CuAsF4 (Cmmm), under an applied pressure of 3 GPa | CHGNet 0.3.0 (machine-learned potential) | volume: 13.4 Å³ per atom
ScYN2 (P4/mmm) | SCAN | volume: 13.1 Å³ per atom
Mo (Fm-3m) | LDA | volume: 15.2 Å³ per atom [measured: Mo (Im-3m): volume = 15.58 Å³/atom (diffraction)]
Pb3Sn3Si2 (P3m1) | PBE | volume: 34.4 Å³ per atom
Ti2NbW3Al10 (P4mm), -1.5% biaxial strain in the (110) plane | LDA | volume: 14.6 Å³ per atom
HfVO4 (P-421m), +2% biaxial strain in the (001) plane | PBEsol | volume: 11.4 Å³ per atom
WMo3N2 (Cm) | r2SCAN | volume: 12.1 Å³ per atom
FeB-type lanthanum monosilicide, under an applied pressure of 4 GPa | PBEsol | volume: 23.6 Å³ per atom [measured: LaSi (Pnma) at ambient pressure: volume = 25.16 Å³/atom (diffraction)]
Pb2CGe (Cm) | PBE | volume: 24.5 Å³ per atom
SnCdSSe (Pmm2) | PET-OMAD-S (machine-learned potential) | volume: 22.9 Å³ per atom
K2SbNbO6 (P4/mmm), (001) in-plane biaxial strain of -0.8% | PET-OMAD-S (machine-learned potential) | volume: 12.5 Å³ per atom
SnGaCuAg5 (Pmm2), under an applied pressure of 2.5 GPa | revPBE | volume: 17.8 Å³ per atom
FeBr3 (R-3) | LDA | volume: 24.6 Å³ per atom
Bi2Te3 (dibismuth tritelluride) (R-3m) | GFN1-xTB (tight binding) | volume: 30.2 Å³ per atom [measured: volume = 33.87 Å³/atom (diffraction)]
Zn2Ge3Cu3O8 (P4mm) | LDA (remark: doubtful: it relaxed to a cell whose proportions differ from the given one's by over 8%) | volume: 12.1 Å³ per atom
ilmenite CoSnO3 (R-3) | PBE+U | volume: 11.8 Å³ per atom
TiO2 (titanium(IV) oxide) (R32) | PBE | volume: 23.4 Å³ per atom [measured: TiO2 (P42/mnm): volume = 10.41 Å³/atom (diffraction)]
AlIr4Ti (F-43m) | MACE-MPA-0 (machine-learned potential) | volume: 16.0 Å³ per atom
Ge5C (I-4m2) | vdW-DF-cx | volume: 19.6 Å³ per atom
CuAlSSe (R3m) | r2SCAN | volume: 20.2 Å³ per atom
GaScBN3 (P3m1) | PBE | volume: 10.8 Å³ per atom
NiCoTiSi6 (P3m1) | PET-OMat-S (machine-learned potential) | volume: 14.2 Å³ per atom
calcite-type manganous carbonate, (10-10) in-plane biaxial strain of -1% | PBEsol | volume: 9.9 Å³ per atom [measured: unstrained MnCO3 (R-3c): volume = 10.32 Å³/atom (diffraction)]
V2Se8I (I422), -0.75% [110] uniaxial strain | PBE | volume: 27.1 Å³ per atom